First-principles data

According to DFT-r2SCAN, Ag2CaSn in No. 225 has a N(E) within ~0.2 eV of EF of 0.208 states/eV per atom, a direction-averaged ωp of 4.828 eV and a bulk resistivity × MFP, directional mean of 20.63 10⁻¹⁶ Ω m². At the r2SCAN-L level, Al2CuMo5 in No. 115 shows a N(E) within ~0.2 eV of EF of 0.619 states/eV per atom. According to DFT (LDA), WMoSi4 in P4/mmm has a N(E) within ~0.2 eV of EF of 0.083 states/eV per atom. At the r2SCAN-L level, Ag3As in Pmmn shows a N(E) within ~0.2 eV of EF of 0.223 states/eV per atom. According to DFT (LDA), C2HfNb in No. 166 has a N(E) within ~0.2 eV of EF of 0.310 states/eV per atom and a Fermi-surface average of vF of 6.448 10⁵ m/s. According to DFT-HSE06, InIr2Y2 in No. 71 has a N(E) within ~0.2 eV of EF of 0.454 states/eV per atom. According to DFT-PBEsol, Ti2Mo2C3 in I4/mmm has a N(E) within ~0.2 eV of EF of 0.528 states/eV per atom, a G_Hill of 154.2 GPa, a Hill-averaged Young's modulus of 387.2 GPa, a C11 of 583.5 GPa, a C12 of 136.0 GPa and a C13 of 118.5 GPa. At the DFT-r2SCAN level, Ba2Cu3S5 in Cmmm (+1% biaxial strain in the (001) plane) shows a N(E) within ~0.2 eV of EF of 0.330 states/eV per atom, an elastic strain energy of 2.393 meV/atom and a mean biaxial stress (tension positive) of 1.576 GPa. At the DFT-r2SCAN level, GaGe3Ni4 in No. 229 shows a N(E) within ~0.2 eV of EF of 0.377 states/eV per atom. According to r2SCAN+rVV10, MoSe3TeTi in No. 156 has a N(E) within ~0.2 eV of EF of 0.357 states/eV per atom. According to r2SCAN+rVV10, VCu3 in Pm-3m has a N(E) within ~0.2 eV of EF of 0.531 states/eV per atom, a Fermi-surface average of vF of 4.003 10⁵ m/s, a degree of spin polarisation around EF of -8.25 % and a maximum spin magnetic moment on a single atom of 2.346 μ_B. According to AM05, B6Mo2W in No. 166 has a N(E) within ~0.2 eV of EF of 0.348 states/eV per atom. At the DFT-HSE06 level, Al2Hf6Pt in No. 189 (pressurized to 8 GPa) shows a N(E) within ~0.2 eV of EF of 0.549 states/eV per atom. At the LAK level, Ge2Ni2Y in No. 139 shows a N(E) within ~0.2 eV of EF of 0.666 states/eV per atom. At the DFT (LDA) level, CaCu2Ni in No. 160 shows a N(E) within ~0.2 eV of EF of 0.431 states/eV per atom and a Fermi-surface average of vF of 5.712 10⁵ m/s. At the SG4 level, YCoIn2 in Cmcm shows a N(E) within ~0.2 eV of EF of 0.777 states/eV per atom. At the HISS level, L12 Au3Cu (remark: doubtful: the k-mesh, or the interpolation on it, may be too coarse) shows a N(E) within ~0.2 eV of EF of 0.272 states/eV per atom and a Fermi-surface average of vF of 10.12 10⁵ m/s. At the AM05 level, Mo2V5 in No. 139 shows a N(E) within ~0.2 eV of EF of 1.224 states/eV per atom. At the rev-vdW-DF2 level, InO2Y in No. 194 shows a N(E) within ~0.2 eV of EF of 0.206 states/eV per atom. At the DFT-r2SCAN level, Cu2MgSrZn2 in No. 164 shows a N(E) within ~0.2 eV of EF of 0.422 states/eV per atom. According to r2SCAN+D3(BJ), ordered Hf0.5Zr0.5SeTe in No. 164 (+0.5% equibiaxial strain in (0001)) has a N(E) within ~0.2 eV of EF of 0.196 states/eV per atom, an elastic strain energy of 0.555 meV/atom and a mean biaxial stress (tension positive) of 0.546 GPa. At the optB88-vdW level, PbSiSn2 in No. 122 (uniaxial strain ∥ [110]: +2%) shows a N(E) within ~0.2 eV of EF of 0.097 states/eV per atom, an elastic strain energy of 2.331 meV/atom and a uniaxial normal stress (compression negative) of 1.054 GPa. At the OFR2 level, Ba2MgAl7 in P-4m2 (on the lattice of Ba2ZnAl7) (remark: doubtful) shows a N(E) within ~0.2 eV of EF of 0.269 states/eV per atom. At the MS0 level, AgGaTe2 (silver gallium ditelluride) in No. 160 shows a N(E) within ~0.2 eV of EF of 0.223 states/eV per atom and a Fermi-surface average of vF of 3.537 10⁵ m/s. According to DFT-r2SCAN, AgAuMgPd in No. 47 has a N(E) within ~0.2 eV of EF of 0.215 states/eV per atom, a Fermi-surface average of vF of 9.050 10⁵ m/s, a direction-averaged ωp of 5.934 eV and a bulk resistivity × MFP, directional mean of 15.70 10⁻¹⁶ Ω m². At the DFT-HSE06 level, Hf4N2SZn in No. 187 shows a N(E) within ~0.2 eV of EF of 0.259 states/eV per atom. At the SCAN+rVV10 level, TiNiCuAl in F-43m (+1% biaxial strain in the (001) plane, other dimensions held) shows a N(E) within ~0.2 eV of EF of 0.487 states/eV per atom, a Fermi-surface average of vF of 3.416 10⁵ m/s, an elastic strain energy of 2.697 meV/atom and a mean biaxial stress (tension positive) of 3.558 GPa. According to DFT-r2SCAN, Cu2PtZn3 in No. 123 (same cell size and shape as PtAu2Zn3) has a N(E) within ~0.2 eV of EF of 0.271 states/eV per atom. At the TASK level, SrRuO3 in I4/mcm (-1% biaxial strain in the (110) plane) shows a N(E) within ~0.2 eV of EF of 0.266 states/eV per atom, a degree of spin polarisation around EF of -74.65 % and a maximum spin magnetic moment on a single atom of 1.481 μ_B. In experiments on SrRuO3 (Pnma), the ordered moment is 1.4 μB (for Ru, at a low temperature, by neutron diffraction, on a powder). At the DFT-HSE06 level, AsSnSr in No. 63 (remark: doubtful) shows a N(E) within ~0.2 eV of EF of 0.365 states/eV per atom. According to DFT-HSE06, TaTi2W5 in No. 12 (+4.5% equibiaxial strain in (001)) has a N(E) within ~0.2 eV of EF of 0.626 states/eV per atom, an elastic strain energy of 56.58 meV/atom and a mean biaxial stress (tension positive) of 13.50 GPa. At the mBEEF level, gamma′-AlPt3 (uniaxial strain ∥ [111]: -1.5%) shows a N(E) within ~0.2 eV of EF of 0.564 states/eV per atom, a Fermi-surface average of vF of 4.079 10⁵ m/s, an elastic strain energy of 3.778 meV/atom and a uniaxial normal stress (compression negative) of -5.755 GPa.